{"formula": "BaCdS2", "sg": "Pnma", "xc": "r²SCAN", "modulus of elasticity in shear [GPa]": 21, "elastic modulus [GPa]": 52}
{"formula": "Mo₂Ga₂C", "sg": "P6₃/mmc", "measured": "bulk modulus = 139 GPa (synchrotron X-ray diffraction in a diamond anvil cell)", "xc": "r²SCAN", "bulk modulus K [GPa]": 166}
{"formula": "Sc9Al3N2", "sg": "P-3m1", "xc": "r²SCAN", "modulus of elasticity in shear [GPa]": 60, "elastic modulus [GPa]": 148}
{"formula": "Sr₃BiN", "sg": "Pm3̄m", "measured": "band gap = 0.89 eV (powder, diffuse reflectance)", "xc": "HSE", "calculated smallest valence-to-conduction band separation at the same k-point [eV]": 0.92, "calculated band gap including spin-orbit coupling [eV]": 0.58}
{"formula": "ZrMo₂Al₄", "sg": "I4/mmm", "case": "start: r²SCAN", "xc": "G0W0's levels and their symmetry (from r²SCAN, with HSE06's spin-orbit coupling)", "classification margin from one-shot GW [eV]": 0.03, "E_inv (G0W0, negative for inverted bands) [eV]": -0.03}
{"formula": "GaAl2N3", "sg": "Cmc21", "case": "temperature: 300", "xc": "Boltzmann equation in r²SCAN", "orientationally averaged κ_lat at room temperature from r2SCAN [W/m-K]": 109.8, "κ_lat along the lowest-conductivity axis (T = 300 K, BTE, r²SCAN) [W/m-K]": 106.24, "r2SCAN Boltzmann-transport lattice thermal conductivity anisotropy (highest/lowest direction) at room temperature": 1.07, "mean phonon Γ/ω at room temperature (r2SCAN BTE) [%]": 0.30, "off-diagonal fraction κOD/κL at room temperature (BTE, r2SCAN) [%]": 0.00}
{"formula": "Ag₂NiGeO₄", "sg": "P2/m", "xc": "r²SCAN+U", "maximum local magnetic moment [μB]": 1.68, "magnetisation μ0M [T]": 0.00, "energetic preference for ferromagnetism over the lowest-lying alternative ordering [meV per magnetic atom]": -6}
{"formula": "Ag₂HgSiTe₄", "sg": "I4̄2m", "xc": "r²SCAN", "r2SCAN electron-phonon coupling constant λ at a doping of 0.05 holes per atom": 0.335, "logarithmic average phonon frequency ω_log at 0.05 holes per atom in r2SCAN [meV]": 6.0, "r2SCAN superconducting transition temperature from anisotropic theory with 0.05 holes per atom [K]": 0.0, "SC transition temperature (r2SCAN, hole-doped, 0.05 h⁺/atom) [K]": 0.0}